Calculated properties

monoclinic TaNbO<sub>5</sub> [Pm]; DFT (PBE); volume per atom: 14.1 A^3/atom
MoPtNiAl3 [Amm2], +2.4% uniaxial strain along [100]; DFT (r2SCAN); DOS near E<sub>F</sub> (about ±0.2 eV): 0.463 states/eV per atom; E<sub>strain</sub>: 3.094 meV/atom; uniaxial normal stress (compression negative): 3.418 GPa
defect chalcopyrite ZnIn<sub>2</sub>Se<sub>4</sub>; PBE+D4; lowest zone-centre optic mode frequency (negative when imaginary): 66.15 cm⁻¹
hexagonal Ti<sub>3</sub>CrMo<sub>2</sub>N<sub>6</sub> [P-6]; MACE-MPA-0 (machine-learned potential); volume per atom: 10.2 A^3/atom
PbCl2-type ThS<sub>2</sub> [Pnma]; SevenNet-0 (machine-learned potential); lowest zone-centre optic mode frequency (negative when imaginary): 32.96 cm⁻¹
orthorhombic TaNbC<sub>2</sub> [Ama2]; PET-OMAD-S (machine-learned potential); formation energy per atom: -0.26 eV per atom
tetragonal Mg<sub>2</sub>SSe [P-4m2]; SevenNet-0 (machine-learned potential); polycrystalline shear modulus in the Voigt-Reuss-Hill approximation: 18.57 GPa; aggregate Young's modulus Y (VRH): 49.49 GPa; elastic stiffness constant C<sub>11</sub>: 79.37 GPa; elastic stiffness constant C<sub>12</sub>: 25.22 GPa; elastic stiffness constant C<sub>13</sub>: 42.13 GPa; elastic stiffness constant C<sub>33</sub>: 66.58 GPa
zinc-blende InP [F-43m]; DFT-LDA (remark: without LO-TO splitting); highest phonon wavenumber at q = 0 (without LO–TO splitting): 307 cm⁻¹; vs experiment: highest zone-centre phonon 306.9 cm⁻¹ (zinc blende (B3), confocal micro-Raman)